First-principles data

orthorhombic Bi2WO6 (Pca21) was studied in BLYP, where its calculated least direct gap equals 2.67 eV.
V (Im-3m) was studied in DFT-r2SCAN, where its longitudinal speed of sound equals 6.00 km/s, its transverse speed of sound equals 2.09 km/s and its Debye temperature equals 287 K. Experiment gives it a longitudinal speed of sound of 6023 m/s (293 K), a transverse speed of sound of 2780 m/s, or 2.78 km/s (bcc) and a Debye temperature of 380 K (calorimetric, low-temperature limit).
Within r2SCAN+D4, BaZnOS (Cmcm) is found to have a formation energy of -2.08 eV/atom.
Heusler Pd2ZrSn was studied in PBE+D3, where its volume equals 17.6 Å³/atom.
lorandite (TlAsS2) was studied in DFT-HSE06, where its calculated band gap equals 2.51 eV. Experiment gives it a band gap of 1.8 eV (lorandite).
C-type Y2O3 was studied in r2SCAN, Reuss's bound at 300 K, where its bulk modulus equals 144 GPa. In the lab, it shows a bulk modulus of 146 GPa (powder, equation of state).
RbClO3 (R3m) was studied in DFT-r2SCAN (remark: the highest of several in any direction), where its LO phonon at Γ equals 1021 cm⁻¹.
Within r2SCAN+D3, Cs2CO3 (P21/c) is found to have a formation energy of -1.92 eV/atom. Experimentally, it has a formation enthalpy of -1119 kJ/mol (298 K).
Within DFT (LDA), AlSb (F-43m) is found to have a formation energy of -0.15 eV/atom. In the lab, AlSb (F-43m) shows a formation enthalpy of -50.4 kJ/mol.
Within RPBE, chalcopyrite ZnSiAs2 is found to have a formation energy of -0.17 eV/atom. As measured, it has a formation enthalpy of -0.241 eV/atom.
Within AM05, K3Cr2P3S12 (P21/c) (remark: it relaxed far from the starting structure) is found to have a spin moment of Cr of 2.57 μB.
TiOBr (Pmmn) was studied in RPBE (remark: it relaxed far from the starting structure), where its calculated band gap equals 0.00 eV. In the lab, TiOBr (Pmmn) shows a band gap of 2.0 eV (single crystal, transmittance edge).
B1 SrSe was studied in DFT (LDA), where its electronic permittivity equals 5.53. Measurements on SrSe (Fm-3m) find an electronic permittivity of 4.8 (rock-salt).
CdIn2S4 (Fd-3m) was studied in B3LYP (remark: of the electrons alone, at long wavelengths), where its refractive index equals 2.51 and its birefringence equals 0.000. Experiment gives it a refractive index of 2.55.
Within rev-vdW-DF2, NbF5 (C2/m) is found to have a volume of 14.6 Å³/atom. In experiments on NbF5 (C2/m), the volume is 14.72 Å³/atom (diffraction).
Rb2ZrF6 (P-3m1) was studied in BLYP, where its volume equals 19.4 Å³/atom. In the lab, it shows a volume of 17.60 Å³/atom (diffraction).